revPBE gives BaAl4Se7 (Pc, No. 7) an average volume per atom of 28.7 Å³/atom. When it is measured, the volume is 25.32 Å³/atom (93 K, diffraction).

PBE+D3 predicts that L10 iron platinum (P4/mmm, No. 123) (remark: in its own antiferromagnetic order) has a net magnetic moment μ of 0.00 μB per atom. When it is measured, the net moment is 1.7 μB/atom.

LAK predicts that RTP (rubidium titanyl phosphate) has a C33 of 170 GPa, a C44 of 57.3 GPa and a C66 of 47.5 GPa.

optB88-vdW predicts that AlO(OH) (aluminum oxyhydroxide) (Pmn2_1, No. 31) has a compression modulus of 164 GPa. Measurements on it find a bulk modulus of 162.9 GPa (single crystal, Brillouin scattering).

PBEsol predicts that rock-salt PbSe (Fm-3m) (on the r2SCAN+rVV10 structure) (remark: on the structure from r²SCAN+rVV10, of the electrons alone, at long wavelengths) has an index of refraction of 4.85 and a linear birefringence of 0.000. In experiments on PbSe (Fm-3m), the refractive index is 4.59 (at 3000 nm, average of several specimens, reflection).

BLYP predicts that Nb5Ga3 (I4/mcm, No. 140) has an average volume per atom of 17.7 Å³/atom. Experimentally, Nb5Ga3 (I4/mcm) has a volume of 16.78 Å³/atom (diffraction).

HSE06 predicts that wurtzite CdS (P63mc) has an enthalpy of formation of -0.78 eV/atom. Experiment gives it a formation enthalpy of -161.9 kJ/mol, or -0.839 eV/atom (single crystal, 298 K).

LAK predicts that SrZrO3 (Pnma) has an average volume per atom of 14.2 Å³/atom. Experiment gives it a volume of 13.79 Å³/atom (diffraction).

MS2 gives Ag2PdO2 (Immm, No. 71) an average volume per atom of 13.4 Å³/atom. When it is measured, the volume is 13.56 Å³/atom (diffraction).

BLYP predicts that hP12-tungsten diboride (P6_3/mmc, No. 194) has an average volume per atom of 9.5 Å³/atom. In experiments on WB2 (P63/mmc), the volume is 8.91 Å³/atom (diffraction).

optB86b-vdW gives In2BP3O12 (P63/m) an average volume per atom of 12.6 Å³/atom. As measured, it has a volume of 12.42 Å³/atom (293 K, diffraction).

LC-ωPBE gives Tl2Hg3Te4 (C2/c, No. 15) (geometry optimized at the r²SCAN+rVV10 level) a theoretical direct gap E_g^dir of 5.46 eV. Measurements on Tl2Hg3Te4 (C2/c) find an optical gap of 0.9 eV (at an unstated temperature).

rVV10 gives Mn3Sn (P63/mmc) an orientation-averaged shear modulus G of 60.1 GPa, an E (polycrystalline average) of 158 GPa, a ν_iso of 0.317, a C11 of 257 GPa, a C12 of 100 GPa and a C13 of 74.6 GPa. When it is measured, the C13 is 18.1 GPa (hexagonal kagome, antiferromagnetic, single crystal, 300 K, resonant ultrasound spectroscopy).

optB86b-vdW predicts that Ag8GeS6 (Pna2_1, No. 33) (remark: it relaxed far from the starting structure) has an average volume per atom of 19.8 Å³/atom. Experiment gives it a volume of 19.99 Å³/atom (diffraction).

r2SCAN predicts that hexagonal lanthanum bromide has a cell parameter a of 8.080 Å and a lattice constant c of 4.512 Å. When it is measured, a = 7.97, c = 4.51 Å (Y(OH)3 type).

PBE predicts that B2 ZrIr has a cell parameter a of 3.306 Å. Experimentally, it has a = 3.318 Å (B2).

G₀W₀@r2SCAN gives cadmium silicon phosphide chalcopyrite (r2SCAN-optimized structure) a theoretical direct gap E_g^dir of 2.12 eV. In experiments on it, the smallest direct gap is 2.71 eV (300 K, reflectance spectra).

r2SCANh gives cubic double perovskite strontium aluminum niobate an ion-clamped dielectric constant of 4.06.

HSE06+D3 gives δ-CsPbI3 (Pnma) an average volume per atom of 42.7 Å³/atom. When CsPbI3 (Pnma) is measured, the volume is 47.46 Å³/atom (295 K, diffraction).

rVV10 gives delafossite palladium cobaltate (R-3m, No. 166) a C33 of 498 GPa, a C44 of 56.0 GPa and a C66 of 92.0 GPa.

HSE06 predicts that delafossite CuAlO2 (R-3m) (on the r2SCAN structure) (remark: on the structure from r²SCAN, of the electrons alone, at long wavelengths) has an index of refraction of 2.14 and a linear birefringence of 0.263.

HSEsol predicts that L12 TmIn3 has a cell parameter a of 4.533 Å. Measurements on it find a = 4.549 Å (diffraction).

r2SCAN+rVV10 gives K2Mo2O7 (potassium dimolybdate) (P-1, No. 2) a theoretical direct gap E_g^dir of 3.74 eV.

PBE+D3 predicts that ErVO4 (I41/amd) has a C33 of 311 GPa, a C44 of 46.7 GPa and a C66 of 19.4 GPa. Measurements on it find a C33 of 313 GPa (Brillouin scattering), a C44 of 50.1 GPa (Brillouin scattering) and a C66 of 17.7 GPa (Brillouin scattering).